Calculated properties

Compound	Space group	Case	Functional	Remark	Maximum zone-center phonon frequency (no LO-TO splitting) [1/cm]	measured
WMoRuCo	Pmm2	-	MACE-MPA-0 (machine-learned potential)	without LO-TO splitting	169	-
KIrS2	R3m	+1.5% uniaxial strain along [0001]	PET-OMAD-S+D3(BJ) (machine-learned potential)	without LO-TO splitting	354	-
Sc4S3O4	Amm2	-	DFT-PBEsol	without LO-TO splitting	596	-
Zr3N2	R-3m, No. 166	+2.4% uniaxial strain along [1-100], other dimensions held	PET-MAD-S 1.6 (machine-learned potential)	without LO-TO splitting	458	-
Ag2O3	Fdd2, No. 43	-2% biaxial strain in the (100) plane	MACE-MPA-0 (machine-learned potential)	without LO-TO splitting	494	-
La3BiO3	C2/m, No. 12	-	DFT-HSE06	without LO-TO splitting	466	-
ordered Hg0.2Zn0.8Te	R3m, No. 160	+3% uniaxial strain along [1-100]	MACE-MPA-0 (machine-learned potential)	without LO-TO splitting	177	-
CsBiS2	R3m, No. 160	-	DFT-PBEsol	without LO-TO splitting	248	-
Pb3SnSe4	R-3m, No. 166	-	BEEF-vdW	without LO-TO splitting	146	-
HfTaCu	P4/nmm, No. 129	-	DFT-PBEsol	without LO-TO splitting	169	-
BClBrI	P21/m, No. 11	at 3 GPa	r2SCAN+D3(BJ)	without LO-TO splitting	887	-
InAl2As3	Imm2, No. 44	-	DFT-r2SCAN	without LO-TO splitting	356	-
MnWO4	P-1	on the lattice of CuWO4	DFT-PBEsol	without LO-TO splitting	835	unstrained MnWO4 (P2/c): highest zone-centre phonon 885 cm⁻¹ (Raman scattering)
MgV2O6	C2/m, No. 12	-2.4% biaxial strain in the (010) plane, other dimensions held	PET-OMat-S (machine-learned potential)	without LO-TO splitting	968	unstrained MgV2O6 (monoclinic brannerite-type, C2/m): highest zone-centre phonon 922 cm⁻¹ (powder, 300 K, Raman)
LiVOsSn	F-43m, No. 216	-	DFT-PBEsol	without LO-TO splitting	426	-
ZnCd2Al3Bi3Te3	Cm, No. 8	-	SevenNet-0 (machine-learned potential)	without LO-TO splitting	256	-